KCuO2 in Cmcm | r²SCAN+U | density: 3.24 g/cm^3 | energy above the convex hull of competing phases: -39 meV atom⁻¹
V5Ge4 in Pnma, No. 62 | GGA-PBEsol | mean atomic volume: 13.8 Å^3/atom
SnSb2Te3 in P3m1 | HSE | computed energy band gap: 0.00 eV
Rb2LiTlF6 in Fm-3m, No. 225 | r²SCAN | ΔEf: -2.69 eV atom⁻¹
Fe6Ga in R-3m, No. 166, (11-23) face | r²SCAN | specific surface energy: 2.39 J/m²
NaPtAlO4 in Imma, No. 74 | HSE | computed smallest direct band-gap energy Eg,dir: 2.04 eV
Cu2NiSiO5 in C2/m, No. 12 | r²SCAN | shear elastic modulus: 49 GPa | E-modulus: 131 GPa
Zr6MnBi2 in P-62m | r²SCAN | bulk modulus: 99 GPa
Y3Pd4As4 in Immm, No. 71 | r²SCAN | ΔEf: -1.12 eV atom⁻¹
Sr3SnCl8 in Pm | r²SCAN+rVV10 | density: 3.63 g/cm^3 | energy above the convex hull of competing phases: 9 meV atom⁻¹ | cohesive energy per atom: 4.15 eV atom⁻¹
ordered Ta0.5Nb1.5Ni in Fmm2, No. 42, (111) face, spin-unpolarized | r²SCAN | specific surface energy: 2.72 J/m²
orthorhombic PtSi | the RPA on formation and cohesion (on r²SCAN's orbitals) | RPA atomization energy per atom: 5.65 eV atom⁻¹ | RPA-calculated E_form: -0.62 eV atom⁻¹; vs observed: formation enthalpy = -120 kJ/mol (298.15 K)
FeAl3Si2 in Pbcn, No. 60, (100) face, spin-unpolarized | r²SCAN | specific surface energy: 1.42 J/m²
Ho4NiRh3 in Pmmm, No. 47, (111) face, spin-unpolarized | r²SCAN | work function: 3.28 eV
Mg2Si2As3P in C2, (30-1) surface | r²SCAN | valence band maximum below the vacuum level: 5.40 eV
BeGeAsP in Cc, No. 9 | r²SCAN | density: 4.19 g/cm^3 | energy above the convex hull of competing phases: 3 meV atom⁻¹ | cohesive energy per atom: 3.77 eV atom⁻¹